DFT results

[r²SCAN, of the electrons alone, at long wavelengths] monoclinic KCaCdAlS4 (space group Pc, #7): birefringence Δn = 0.086, refr. index = 2.066
[r²SCAN, of the electrons alone, at long wavelengths] Sc2(CN2)3 (space group R-3c): birefringence Δn = 0.712, refr. index = 2.079
[r²SCAN, of the electrons alone, at long wavelengths] beta-lutetium borate: birefringence Δn = 0.079, refr. index = 1.804
[r²SCANh, of the electrons alone, at long wavelengths] monoclinic Li2WO4 (lithium tungstate) (space group C2/m, #12): birefringence Δn = 0.329, refr. index = 1.985; vs measured: Li2WO4 (R-3): refractive index 1.658 (powder, at 589 nm, in the basal plane, grain immersion)
[PBE0, of the electrons alone, at long wavelengths] rhombohedral NaScTi2O6 (space group R3, #146): birefringence Δn = 0.529, refr. index = 1.894
[r²SCAN, of the electrons alone, at long wavelengths] bixbyite-type bismuth(III) oxide: birefringence Δn = 0.000, refr. index = 2.566; vs measured: Bi2O3 (α (bismite), P21/c): refractive index 2.42 (at 589 nm)
[HSE06, of the electrons alone, at long wavelengths] triclinic KCN3 (space group P1, #1): birefringence Δn = 0.311, refr. index = 1.521
[HSE06, on the structure from r²SCAN+U, of the electrons alone, at long wavelengths] triclinic Cu2V2O7 (copper pyrovanadate) (space group P-1, #2): birefringence Δn = 0.145, refr. index = 2.099; vs measured: Cu2V2O7 (β, C2/c): refractive index 2.055 (at 589 nm)
[r²SCAN, of the electrons alone, at long wavelengths] trigonal Mg2Sn(CN2)N2 (space group P-3m1, #164): birefringence Δn = 0.094, refr. index = 2.178
[HSE06, of the electrons alone, at long wavelengths] rhombohedral CaZn2Ti2Nb2O12 (space group R-3, #148): birefringence Δn = 0.300, refr. index = 2.087
[HSE06, on the structure from r²SCAN+U, of the electrons alone, at long wavelengths] tetragonal NpWO6 (space group P4, #75): birefringence Δn = 0.141, refr. index = 2.319
[r²SCAN, of the electrons alone, at long wavelengths] trigonal PbRe2O8 (lead perrhenate) (space group P-3, #147): birefringence Δn = 0.011, refr. index = 1.808
[r²SCANh, of the electrons alone, at long wavelengths] pyrochlore Hg2Ta2O7: birefringence Δn = 0.000, refr. index = 2.371
[r²SCANh, of the electrons alone, at long wavelengths] triclinic KBi(IO3)3(OH) (space group P-1, #2): birefringence Δn = 0.144, refr. index = 1.927
[HSE06, on the structure from r²SCAN+U, of the electrons alone, at long wavelengths] NiO (space group Fm-3m): birefringence Δn = 0.000, refr. index = 2.260; vs measured: size of the birefringence 0.003 (at 590 nm, thin layer, single antiferromagnetic domain below Néel temperature, optic axis [111], approximate), refractive index 2.37 (at 671 nm)
[r²SCAN, of the electrons alone, at long wavelengths] orthorhombic CaMgCd2O4 (space group Pmn2_1, #31): birefringence Δn = 0.032, refr. index = 1.944
[HSE06, of the electrons alone, at long wavelengths] orthorhombic ZrNbO3N (space group Pca2_1, #29): birefringence Δn = 0.112, refr. index = 2.544
[HSEsol, of the electrons alone, at long wavelengths] orthorhombic AgSi2P3 (space group Cmc2_1, #36): birefringence Δn = 0.134, refr. index = 3.325
[HSE06, of the electrons alone, at long wavelengths] monoclinic PbTi3O7 (space group Cm, #8): birefringence Δn = 0.154, refr. index = 2.346
[r²SCAN, of the electrons alone, at long wavelengths] K2NaSbSeS3 (space group Pnma): birefringence Δn = 0.076, refr. index = 2.000
[HSE06, of the electrons alone, at long wavelengths] Ti2Sn3O10 (space group Cmm2): birefringence Δn = 0.150, refr. index = 2.144
[r²SCAN, of the electrons alone, at long wavelengths] Pb2Te3 (space group C2/c): birefringence Δn = 0.475, refr. index = 4.371
[r²SCAN, of the electrons alone, at long wavelengths] ZnAl3GeN5 (space group P21): birefringence Δn = 0.041, refr. index = 2.164
[r²SCANh, of the electrons alone, at long wavelengths] La2MoO6 (space group I-42m): birefringence Δn = 0.007, refr. index = 1.920
[r²SCANh, of the electrons alone, at long wavelengths] monoclinic Y2WO6 (yttrium oxytungstate) (space group P2/c, #13): birefringence Δn = 0.089, refr. index = 2.068
[HSEsol, of the electrons alone, at long wavelengths] In4SnS4 (space group Pa-3): birefringence Δn = 0.000, refr. index = 2.691
[r²SCANh, of the electrons alone, at long wavelengths] rhombohedral Ba2Pb2Ti3GeO12 (space group R3m, #160): birefringence Δn = 0.054, refr. index = 2.356
[r²SCANh, of the electrons alone, at long wavelengths] monoclinic MgZnIn4Ge2N8 (space group Pm, #6): birefringence Δn = 0.034, refr. index = 2.403
[r²SCAN, of the electrons alone, at long wavelengths] zinc silicate-III (space group Pnma, #62): birefringence Δn = 0.016, refr. index = 1.731; vs measured: Zn2SiO4 (willemite): refractive index 1.691 (natural mineral); Zn2SiO4 (willemite, R-3): size of the birefringence 0.03 (at 589 nm)
[r²SCANh, of the electrons alone, at long wavelengths] orthorhombic Sr2Ga2O5 (space group Pbca, #61): birefringence Δn = 0.010, refr. index = 1.797
[HSE06, of the electrons alone, at long wavelengths] hexagonal LiNbO3 (lithium niobate) (space group P6_3, #173): birefringence Δn = 0.040, refr. index = 2.170; vs measured: LiNbO3 (R3c): size of the birefringence 0.09 (single crystal, at 589 nm), refractive index 2.15 (at 1300 nm)
[r²SCAN, of the electrons alone, at long wavelengths] MgGa2HfN4 (space group R-3m): birefringence Δn = 0.118, refr. index = 2.523